PBE predicts that Ta3CN2 in Ama2 has a lattice constant a of 5.872 Å, a lattice constant b of 9.085 Å, a lattice constant c of 5.305 Å, a density of 13.68 g/cm³, a mean distance to the nearest neighbour of 2.100 Å and a shortest distance between two atoms of 2.048 Å.
PET-OMat-S (machine-learned potential) gives the (001) surface of NiS in Fm-3m (14.0 Å film) a surface energy of 0.19 J/m².
In experiments on MoSi2 (I4/mmm), the volume is 13.42 Å³/atom (diffraction). r2SCAN predicts that tetragonal MoSi2 has a volume of 13.4 Å³ per atom.
PBEsol predicts that TiGeO4 in I4_1/a has a lattice constant a of 4.699 Å, a lattice constant c of 10.22 Å, a density of 5.431 g/cm³, a mean distance to the nearest neighbour of 1.817 Å and a shortest distance between two atoms of 1.785 Å.
r2SCAN gives a neutral Hf monovacancy in HfZr2TiN4 in P4/mmm (32-site supercell) a density of states within about 0.4 eV of the Fermi level of 0.357 states/eV per atom.
PBE predicts that NaO3 in I4/mcm has a calculated band gap of 0.00 eV.
PBE gives the (11-20) surface of Ba2ScCAs in P-6m2 (8.3 Å film) a mean distance to the nearest neighbour of 2.750 Å, a distance between the film's outermost nuclei of 7.162 Å and a shortest distance between two atoms of 2.115 Å.
PBEsol predicts that Fe4HfMnO8 in F-43m (remark: not the ground state) has a density of states within about 0.4 eV of the Fermi level of 0.748 states/eV per atom, a spin polarisation near the Fermi level of -27.19 % and a largest spin moment on one atom of 3.737 μB.
PBE predicts that Ta2NbC3 in I4/mmm has a formation energy of -0.64 eV per atom.
LAK predicts that a sheet of 2H-CdI2 in P-3m1 (2 layers) has an electron affinity of 3.60 eV.
PBE gives TaMoAs4 in P1 a volume of 17.8 Å³ per atom.
PET-OMAD-S (machine-learned potential) predicts that a neutral Te monovacancy (next to 2 Li and 4 Sc) in NaLiSc2Te4 in P4/mmm (32-site supercell, all Δμ = 0 relative to the elemental phases) has a formation energy of 3.00 eV.
LDA gives the (0 1 0) surface of LiMg2Sn in Cm (thickness t = 8.3 Å) a surface energy of 0.59 J/m².
HSE06@PBE predicts that the (1 1 1) surface of beta-PbF2 (thickness t = 13.6 Å) has an ionization energy of 7.60 eV.
Experimentally, ZnSe (P63mc) has a band gap of 2.87 eV (single crystal, 15 K, optical transmission). PBE0@PBE gives wurtzite ZnSe in P63mc a calculated band gap of 3.13 eV.
PBEsol gives the (1 1 0) surface of Fe2CoNi in P4/mmm (thickness t = 6.1 Å) a surface energy of 2.31 J/m².
LDA gives neutral H in an interstitial position in Ga2CS in R3m (28-site supercell, all Δμ = 0 relative to the elemental phases) (remark: doubtful: it includes the strain energy of another functional's geometry) a formation energy of 0.23 eV.
LDA+U gives the (0 0 1) surface of MoO2 in Fd-3m (thickness t = 4.1 Å) (remark: doubtful: it includes the strain energy of another functional's geometry) a surface energy of 0.54 J/m².
PBEsol gives the (0 0 1) surface of SnGe2O6 in C2/c (thickness t = 5.3 Å) an electron affinity of 5.62 eV.
When KF (Fm-3m) is measured, the band gap is 10.72 eV (NaCl structure). HSE06@PBE predicts that KF in Fm-3m has a calculated band gap of 8.09 eV.
In the lab, C (graphene monolayer, P63/mmc) shows a work function of 4.4 eV (monolayer, UPS). r2SCAN predicts that an ultrathin sheet of C in R-3m (5L) has a work function of 4.34 eV.
PET-MAD-S 1.6+D3(BJ) (machine-learned potential) predicts that PtPdTe4 in P2_1/c has a lowest optical phonon at the zone centre (negative if imaginary) of 38.99 cm⁻¹.
rev-vdW-DF2 predicts that the (001) surface of Ta2NbSi6 in C222 (6.6 Å film) has a density of states within about 0.2 eV of the Fermi level of 0.864 states/eV per atom.
In the lab, Ti2O3 (R-3c) shows a volume of 10.44 Å³/atom (diffraction). PBE gives corundum-type Ti2O3 in R-3c a volume of 10.6 Å³ per atom.